DFT results

Task: estimate the SCAN result for KInSe2 (C2/c).
Answer: a 11.503 Å, b-axis lattice constant 11.516 Å, lattice parameter c 15.654 Å and lattice parameter β 100.66 °

Task: estimate the HSEsol result for cubic titanium hydride.
Answer: net spin moment 0.11 μB per atom

Task: estimate the GGA-PBE result for rock-salt TiN (Fm-3m).
Answer: a 4.246 Å
When it is measured, a = 4.246 Å (cubic, 298 K).

Q: What does HSE06+D3 give for Bi4O3(BO3)2 (P21/c)?
A: The heat of formation is -1.67 eV/atom.

Q: What does optB86b-vdW give for PrH2 (Fm-3m)?
A: The V/N is 14.1 A^3/atom.
Experiment gives PrH2 (Fm-3m) a volume of 13.80 Å³/atom (diffraction).

Q: What does GGA-PBEsol give for cadmium germanium phosphide chalcopyrite?
A: The a is 5.713 Å and the lattice parameter c is 10.839 Å.
Experiment gives it a = 5.74 Å.

Q: What does vdW-DF2 give for Sr(NO3)2 (Pa-3)?
A: The shear modulus (isotropic average) is 11.4 GPa, the orientation-averaged Young's modulus is 30.8 GPa, the aggregate Poisson's ratio is 0.351, the C11 is 43.2 GPa, the C12 is 29.9 GPa and the C13 is 29.9 GPa.
Experiment gives it a shear modulus of 11.5 GPa (293 K, Hill average of single-crystal elastic constants), a Young's modulus of 30.9 GPa (293 K, Hill average of single-crystal elastic constants), a Poisson's ratio of 0.302 (298 K, Hill average of single-crystal elastic constants), a C11 of 42.55 GPa (293 K, ultrasonic) and a C12 of 29.2 GPa (at 293 K).

Task: estimate the HSE result for ErPdBi (F-43m) (remark: 4f levels left out).
Answer: calculated VBM–CBM gap 0.00 eV

Task: estimate the vdW-DF3-opt2 result for iodine monochloride (ICl) (P21/c).
Answer: V/N 32.5 A^3/atom
Measurements on it find a volume of 35.72 Å³/atom (diffraction).

Task: estimate the r²SCAN+D3 result for hcp titanium.
Answer: C33 204 GPa, C44 52.5 GPa and C66 52.5 GPa
In the lab, it shows a C33 of 181 GPa (hcp alpha, single crystal, ultrasonic), a C44 of 46 GPa (hexagonal, single crystal) and a C66 of 35 GPa (hcp).

Q: What does HSE give for DyVO4 (I41/amd) (remark: 4f levels left out)?
A: The calculated lowest direct bandgap is 4.59 eV.
As measured, it has a band gap of 3.72 eV (powder, diffuse reflectance).

Q: What does LDA give for tetragonal gadolinium dicarbide?
A: The a is 3.632 Å and the lattice parameter c is 6.169 Å.
In the lab, GdC2 (I4/mmm) shows a = 3.718, c = 6.275 Å (diffraction).

Task: estimate the r²SCAN+rVV10 result for aluminum bromide (AlBr3) (P21/c).
Answer: V/N 32.0 A^3/atom
Measurements on AlBr3 (P21/c) find a volume of 33.86 Å³/atom (diffraction).

Q: What does HSE give for calcium hexaboride (CaB6) (Pm-3m)?
A: The shear modulus (isotropic average) is 91.7 GPa, the orientation-averaged Young's modulus is 230 GPa, the aggregate Poisson's ratio is 0.254, the C11 is 458 GPa, the C12 is 4.9 GPa and the C13 is 4.9 GPa.
In the lab, CaB6 (Pm-3m) shows a Young's modulus of 451 GPa (CaB6 type).

Q: What does PBE+D3 give for monoclinic tungsten dioxide?
A: The heat of formation is -1.92 eV/atom.
Experimentally, WO2 (P21/c) has a formation enthalpy of -570 kJ/mol (298 K).

Q: What does rev-vdW-DF2 give for orthorhombic PdSe2 (Pbca) (remark: the same as without the splitting, since it is a metal in rev-vdW-DF2)?
A: The highest phonon frequency as q → 0 including the nonanalytic term is 199 1/cm.

Task: estimate the HSE06+D3 result for cubic barium fluoride (Fm-3m) (remark: without LO-TO splitting).
Answer: highest Γ-point phonon frequency 248 1/cm
In experiments on BaF2 (Fm-3m), the highest zone-centre phonon is 240.9 cm⁻¹ (fluorite, single crystal, 300 K, Raman spectroscopy).

Q: What does LDA give for rhombohedral sulfur (R-3)?
A: The V/N is 20.3 A^3/atom.
Experiment gives S (R-3) a volume of 24.10 Å³/atom (diffraction).

Q: What does SCAN give for CeB4 (P4/mbm)?
A: The spin magnetic moment of Ce is 0.45 μ_B.

Q: What does r²SCAN give for brucite (magnesium hydroxide) (crystal structure from r2SCAN with D4 dispersion)?
A: The high-frequency relative permittivity is 2.52.
In the lab, it shows an electronic permittivity of 2.5 (brucite, single crystal, along c, square of measured refractive index).

Task: estimate the rev-vdW-DF2 result for rutile iron(II) fluoride (P42/mnm).
Answer: heat of formation -1.98 eV/atom
In experiments on it, the formation enthalpy is -711.6 kJ/mol (298 K).

Q: What does r²SCAN give for tetrahedrite Cu12Sb4S13?
A: The heat of formation is -0.32 eV/atom.
When Cu12Sb4S13 (I-43m) is measured, the formation enthalpy is -929.8 kJ/mol (powder, 298 K, EMF with a Cu+ solid electrolyte).

Q: What does vdW-DF2 give for palladium ditelluride (PdTe2) (P-3m1)?
A: The heat of formation is -0.24 eV/atom.
Measurements on it find a formation enthalpy of -75.75 kJ/mol, or -0.2617 eV/atom (298.15 K, solution calorimetry).

Task: estimate the GGA-PBEsol result for Sc5Ga3 (P63/mcm).
Answer: V/N 20.4 A^3/atom

Q: What does PBEsol with ACBN0's U's give for orthorhombic barium orthosilicate (Pnma) (single point on the r2SCAN geometry)?
A: The calculated VBM–CBM gap is 6.99 eV.

Q: What does HSE06+D3 give for cubic strontium titanate?
A: The V/N is 11.5 A^3/atom.
When SrTiO3 (Pm-3m) is measured, the volume is 11.91 Å³/atom (diffraction).

Q: What does HSEsol give for ilmenite iron(II) titanate?
A: The bulk modulus B0 is 201 GPa.
In the lab, it shows a bulk modulus of 177 GPa (ilmenite, single crystal, isothermal, K' assumed 4, diamond anvil cell XRD).

Task: estimate the r²SCAN+rVV10 result for cubic perovskite thallium manganese chloride.
Answer: a 4.964 Å
In experiments on it, a = 5.02 Å (G0, cubic perovskite, 330 K).

Task: estimate the rev-vdW-DF2 result for LaTi2Al20 (Fd-3m).
Answer: net spin moment 0.00 μB per atom

Q: What does revPBE give for olivine-type beryllium aluminate?
A: The a is 9.559 Å, the b-axis lattice constant is 5.561 Å and the lattice parameter c is 4.489 Å.
In the lab, it shows a = 9.415, b = 5.481, c = 4.428 Å (diffraction, on the paper's own axes).

Q: What does an optimally tuned hybrid with spin-orbit coupling give for argyrodite Ag8GeS6 (single point on the r2SCAN geometry)?
A: The calculated lowest direct bandgap is 1.72 eV.
Measurements on it find a band gap of 1.39 eV (single crystal, photocurrent quantum yield spectra).

Task: estimate the PBEsol, Reuss's bound at 300 K, on the crystal relaxed again in that result for FeGe(OH)6 (P1).
Answer: bulk modulus B0 88 GPa
Experimentally, FeGe(OH)6 (tetragonal stottite, P42/n) has a bulk modulus of 78.4 GPa (single crystal, 300 K, high-pressure single-crystal X-ray diffraction).